- rhombohedral Ni3Mg2Sc2 (space group R-3m, No. 166): r²SCAN cell volume per atom 16.5 Å^3/atom
- NaCdInCl4 (space group P21/m): r2SCAN+rVV10 cell volume per atom 27.6 Å^3/atom
- monoclinic RhLa3NTe (space group P2_1/m, No. 11): r2SCAN+rVV10 cell volume per atom 29.9 Å^3/atom
- orthorhombic AlCu2Ni5 (space group Pbam, No. 55): r²SCAN cell volume per atom 10.9 Å^3/atom
- rhombohedral Cr3Ta2Si (space group R-3m, No. 166): r²SCAN cell volume per atom 13.6 Å^3/atom
- orthorhombic Mo2Ti3Si3 (space group Amm2, No. 38): r²SCAN cell volume per atom 14.7 Å^3/atom
- trigonal V2AlSr3O9 (space group P-3m1, No. 164): r2SCAN+U cell volume per atom 11.1 Å^3/atom
- monoclinic BaCu3V2O10H2 (space group C2/m, No. 12): r²SCAN cell volume per atom 11.6 Å^3/atom; vs experimental value: volume 11.64 Å³/atom (diffraction)
- Ag2Mo2O5(SeO3)2 (space group C2/c): r²SCAN cell volume per atom 13.7 Å^3/atom
- tetragonal PdRh9Mo2 (space group P4/mmm, No. 123): r²SCAN cell volume per atom 14.1 Å^3/atom
- monoclinic C16H8Ag2F6N2O4 (space group C2/c, No. 15): r2SCAN+rVV10 cell volume per atom 10.7 Å^3/atom
- monoclinic Ca2Sr3Ba4 (space group C2/m, No. 12): r²SCAN cell volume per atom 56.9 Å^3/atom
- hexagonal Sn5AlMn6Zr (space group P-6m2, No. 187): r²SCAN cell volume per atom 18.1 Å^3/atom
- orthorhombic ordered BaSn0.5Ge1.5 (space group Fmmm, No. 69): r²SCAN cell volume per atom 30.8 Å^3/atom
- hexagonal Zn2Rh3Ba (space group P6/mmm, No. 191): r²SCAN cell volume per atom 18.1 Å^3/atom
- triclinic Ta2Zn4O9 (space group P-1, No. 2): r²SCAN cell volume per atom 11.6 Å^3/atom